Calculated properties

Within GGA-PBEsol, CMo₂ [Fd-3m, #227] is found to have a mean atomic volume of 12.1 A^3/atom. Bi₃Se₄ [R-3m, #166] (ε_[11-20] = +0.8%, uniaxial) was studied in PBE+D3(BJ), where its density of states within about 0.2 eV of the Fermi energy equals 0.401 states/eV per atom, its elastic strain energy equals -0.252 meV atom⁻¹ and its uniaxial stress (tension positive) equals -0.384 GPa. Within GFN1-xTB (tight binding), GeN₄Si₂ [Pm, #6] (ε_[001] = -2%, uniaxial) is found to have a hole conductivity effective mass (directional harmonic mean) of 1.914 m0, an elastic strain energy of 2.806 meV atom⁻¹ and a uniaxial stress (tension positive) of -3.717 GPa. Fe3TlSe3 [P63/m] (on the lattice of Fe3TlTe3) was studied in GGA-PBE, where its density of states within about 0.4 eV of the Fermi energy equals 0.600 states/eV per atom, its spin polarization near EF equals 33.88 % and its maximum local spin moment equals 2.069 μB. Within LDA, trigonal Te [P3₁21, #152] (remark: doubtful) is found to have an elastic stiffness c44 of 49.80 GPa, a Poisson's ratio (Hill) of 0.242, a longitudinal wave velocity of the polycrystalline aggregate of 3.349 km/s, a polycrystalline transverse sound velocity of 1.952 km/s and a Debye characteristic temperature from elastic data of 204.3 K. Experimentally, Te (P3121) has a C44 of 31.3 GPa (single crystal, 295 K, sound velocity), a Poisson's ratio of 0.33 (hexagonal), a longitudinal speed of sound of 2610 m/s (hexagonal, 293 K), a transverse speed of sound of 1.41 km/s (polycrystal, 98% dense, ultrasonic pulse-echo) and a Debye temperature of 153 K (low temperature limit). Within r²SCAN, Ge₂Hf₃ [P4/mbm, #127] (-2% equibiaxial strain in (110)) is found to have a mean atomic volume of 18.3 A^3/atom. L12 Au3Ag [Pm-3m] was studied in GGA-PBEsol, where its G_VRH equals 30.33 GPa, its E_VRH equals 85.61 GPa, its elastic stiffness c11 equals 184.3 GPa, its elastic stiffness c12 equals 149.0 GPa, its elastic stiffness c44 equals 43.59 GPa and its Poisson's ratio (Hill) equals 0.411. Mo₃S₆Te₂W [Imm2, #44] (-3% equibiaxial strain in (010)) was studied in r2SCAN+D3(BJ), where its calculated lowest direct bandgap equals 0.922 eV. Sn2Pb5Si [R3m] was studied in PET-OMAD-S (machine-learned potential), where its ΔHf equals 0.26 eV/atom. Within GGA-PBE, Co₃Fe₂PrSi₃ [Cmcm, #63] (remark: 4f levels left out) is found to have a calculated E_CBM − E_VBM over the mesh k-points only (may exceed the true Eg, taken as 0 if below 0.1 eV) of 0.00 eV. PbGeSTe [R3m] was studied in rSCAN (remark: doubtful), where its hole conductivity effective mass (directional harmonic mean) equals 0.548 m0. GaIn₂O₆Sc [R3, #146] was studied in LDA, where its lowest Γ-point phonon frequency excluding acoustic modes (imaginary reported as negative) equals 146.2 1/cm. CCaN₂ [R-3m, #166] was studied in SCAN, where its hole conductivity effective mass (directional harmonic mean) equals 0.860 m0. Within GW (G₀W₀@PBE), W3MoSe6Te2 [P3m1] is found to have a calculated band-gap energy of 0.91 eV. Within GGA-PBE, Fe₂Ni₃Pt₃ [Cmmm, #65] (ε_[010] = +1.5%, uniaxial) is found to have a length of lattice vector a of 7.551 angstrom, a lattice constant b of 7.721 angstrom, a cell parameter along the c axis of 3.623 angstrom, a volumetric mass density of 13.72 g/cm³, a mean NN distance of 2.593 angstrom and a minimum first-shell distance around Pt of 2.617 angstrom. BN [Fmm2, #42] was studied in HSE06, where its calculated band-gap energy equals 4.64 eV. In the lab, BN (phase not stated) shows a band gap of 6.4 eV (300 K, indirect). Within AM05, NbO₆SnSr₂ [P4/mmm, #123] is found to have a ΔHf of -2.53 eV/atom. Within PET-OMAD-S (machine-learned potential), C₂SiTi [Cm, #8] (P = 2 GPa) is found to have a mean atomic volume of 11.5 A^3/atom. Cd₂Te₃Zn [I-4m2, #119] (P = 1 GPa) was studied in BLYP, where its mean atomic volume equals 35.3 A^3/atom. Al₃O₆Sc [R3, #146] (-0.5% equibiaxial strain in (0001)) was studied in rSCAN, where its calculated lowest direct bandgap equals 5.949 eV. rock-salt HfN [Fm-3m] was studied in LDA, where its ΔHf equals -2.14 eV/atom. In the lab, it shows a formation enthalpy of -88.2 kcal/mol (B1, 298 K). Br₃Cl₃Cs₂Sn₂ [Pmm2, #25] (-1.2% equibiaxial strain in (001)) was studied in r²SCAN, where its length of lattice vector a equals 5.635 angstrom, its lattice constant b equals 8.045 angstrom, its cell parameter along the c axis equals 8.201 angstrom, its volumetric mass density equals 3.793 g/cm³, its mean NN distance equals 2.957 angstrom and its minimum first-shell distance around Br equals 2.799 angstrom. Within CHGNet 0.3.0 (machine-learned potential), Ca3WO6 [R-3] (-1% biaxial strain in the (0001) plane) is found to have an elastic strain energy of 1.112 meV atom⁻¹ and a direction-averaged in-plane stress σip (positive for tension) of -1.217 GPa. Within GFN1-xTB (tight binding), Sn3Ge4Si3 [Cm] (-3% biaxial strain in the (001) plane) is found to have a mean atomic volume of 24.7 A^3/atom.